DFT results

crystal & symmetry & theory & volume [Å³/atom] & expt. \\
\hline
lithium hydride & Fm$\bar{3}$m & AM05 & 8.0 & volume 8.45 Å³/atom (diffraction) \\
D024 TiPd$_3$ & P6$_3$/mmc & r2SCAN0 & 14.5 & TiPd3 (Pm-3m): volume 13.94 Å³/atom (diffraction) \\
chalcopyrite copper gallium telluride & - & B3LYP & 29.2 & - \\
1T-chromium ditelluride & P$\bar{3}$m1 & rev-vdW-DF2 & 25.3 & - \\
1T-ZrSe2 & P-3m1 & GGA-PBE & 28.8 & - \\
magnesium chromite & Fd$\bar{3}$m & GGA-PBE & 10.5 & volume 10.32 Å³/atom (293 K, diffraction) \\
Ba2CuTeO6 & No. 12 & r2SCAN+D4 & 14.1 & Ba2CuTeO6 (I4/m): volume 13.50 Å³/atom (diffraction) \\
NaBO2 & R-3c & optB86b-vdW & 10.9 & volume 11.08 Å³/atom (diffraction) \\
C15 ZrMo$_2$ & Fd$\bar{3}$m & r2SCAN+D4 & 18.2 & volume 17.92 Å³/atom (diffraction) \\
gold & Fm$\bar{3}$m & HSE & 17.6 & volume 16.88 Å³/atom (293 K, diffraction) \\
orthorhombic terbium manganite & - & revPBE+D3 & 11.4 & volume 11.49 Å³/atom (diffraction) \\
CdCl2-type NiI2 & R-3m & r2SCAN+rVV10 & 29.2 & - \\
Heusler Pd$_2$TiSn & - & optB86b-vdW & 16.5 & - \\
sodium boride (NaB$_{15}$) & Imma & vdW-DF2 & 8.1 & volume 7.92 Å³/atom (diffraction) \\
barium manganese antimonide (BaMn$_2$Sb$_2$) & I4/mmm & AM05 & 25.4 & - \\
ytterbium dialuminide & Fd$\bar{3}$m & LAK & 20.2 & - \\
Nb2C & Pnma & MS2 & 13.9 & - \\
Ba$_3$Bi$_2$TeO$_9$ & P$\bar{3}$c1 & GGA-PBE & 17.0 & volume 16.41 Å³/atom (diffraction) \\
MgCu2-type LuAl$_2$ & - & MACE-MPA-0 (a learned potential that was trained on PBE), at its own relaxed structure and not DFT's & 19.4 & - \\
dicalcium cuprate & Immm & PBE0 & 12.5 & volume 12.56 Å³/atom (diffraction) \\
YCo3B2 & P6/mmm & RPBE & 11.1 & volume 11.11 Å³/atom (diffraction) \\
fcc lead & - & vdW-DF3-opt2 & 31.0 & volume 30.33 Å³/atom (diffraction) \\
NaCl-type neodymium nitride & - & revPBE+D3 & 16.8 & volume 17.08 Å³/atom (diffraction) \\
D024 HfPd3 & P63/mmc & HSE & 15.8 & volume 15.57 Å³/atom (diffraction) \\
K$_3$CdB$_5$O$_{10}$ & P2$_1$/c & HSE06+D3 & 13.2 & volume 13.75 Å³/atom (296 K, diffraction) \\
orthorhombic lanthanum indate & - & revTPSS & 14.1 & volume 13.97 Å³/atom (295 K, diffraction) \\
rhodium silicide (Rh$_2$Si) & Pnma & revPBE+D3 & 12.8 & - \\
zinc-blende AlAs & F-43m & r2SCAN+rVV10 & 22.7 & volume 22.67 Å³/atom (diffraction) \\
ytterbium titanate & Fd$\bar{3}$m & vdW-DF-cx & 11.4 & volume 11.48 Å³/atom (293 K, diffraction) \\
Ba2YInTe5 & Cmc21 & r²SCAN & 37.4 & volume 35.49 Å³/atom (153 K, diffraction) \\
wurtzite-derived Zn$_2$PN$_3$ & - & GGA-PBEsol & 10.4 & - \\
B2 LuIr & - & rev-vdW-DF2 & 18.6 & volume 18.46 Å³/atom (diffraction) \\